DFT results

Compound & Symmetry & Case & Functional & Remark & Result & experiment \\
\hline
Zr3S4Se2 & P-3m1 & - & rVV10 & - & volume per atom 24.0 A^3/atom & - \\
monoclinic Sn₂TiGeS₄Se₄ & C2, No. 5 & - & PBEsol0 & - & theoretical lowest direct bandgap 2.677 eV & - \\
Ba$_2$Zr$_2$Ti$_3$O$_{12}$ & R-3 & uniaxial [11-20] strain of +4.5% & rigid-ion Morse (force field) & - & volume per atom 13.5 A^3/atom & - \\
ordered Sn$_{0.375}$Si$_{0.625}$ & Cmm2 & with the lattice vectors of Ge$_3$Si$_5$ & SCAN & - & N(E) within ~0.2 eV of E$_F$ 0.027 states/eV per atom & - \\
Co$_2$PdNi$_4$ & R-3m & - & EAM (force field) & without LO-TO splitting & highest phonon wavenumber at q = 0 (without LO–TO splitting) 308 cm-1 & - \\
wurtzite GaP & P6$_3$mc & - & GW (G₀W₀@PBE) & - & theoretical bandgap 2.12 eV & GaP (P63mc): band gap 2.19 eV (nanostructure, film, 10 K, photoluminescence excitation) \\
L12 Fe$_3$Pd & - & - & RPBE & - & total magnetic moment per atom 2.14 μB per atom & - \\
CdZnW$_2$O$_8$ & P2 & (010) biaxial strain, ε = -3% & HSE06@PBE & - & theoretical lowest direct bandgap 4.756 eV & - \\